First-principles data

r²SCAN run on InAgTeSe (space group I2_12_12_1) finished: volume = 31.0 Å^3/atom
r²SCAN run on ZnBeSi2P4 (space group I-4) finished: volume = 17.8 Å^3/atom
HSE run on Nb7Li3O19 (space group P6_3) finished: volume = 11.6 Å^3/atom
HSE run on Re2CrMgLi2B6P12 (space group Cmc2_1) finished: volume = 13.2 Å^3/atom
r²SCAN run on LaSb3Te7Se2 (space group R3m) finished: volume = 34.0 Å^3/atom
r2SCANh run on Ti2PbBaO6 (space group P4mm) finished: volume = 12.7 Å^3/atom
r²SCAN run on PtNi3Si4 (space group P2_1/m) finished: volume = 12.7 Å^3/atom
r2SCAN+rVV10 run on 2H-niobium(IV) telluride finished: volume = 27.4 Å^3/atom [expt.: NbTe2 (C2/m): volume = 26.20 Å³/atom (diffraction)]
r2SCAN+U run on AlBe2CuO4 (space group P-3m1) finished: volume = 8.3 Å^3/atom
r2SCAN+rVV10 run on Cd2TeSe (space group P-4m2) finished: volume = 31.4 Å^3/atom
r²SCAN run on BiSn5Rh6 (space group P-6) finished: volume = 19.8 Å^3/atom
r2SCAN+rVV10 run on In2BiS4 (space group Imma) finished: volume = 25.6 Å^3/atom
r²SCAN run on AcTaO4 (space group P21/c) finished: volume = 14.3 Å^3/atom
r²SCAN run on NiMoN2 (space group P63/mmc) finished: volume = 9.4 Å^3/atom
r2SCAN+rVV10 run on Ho2Te3 (diholmium tritelluride) (space group Fddd) finished: volume = 33.8 Å^3/atom
r2SCAN+rVV10 run on ZrTe2Br5 (space group C2/m) finished: volume = 34.1 Å^3/atom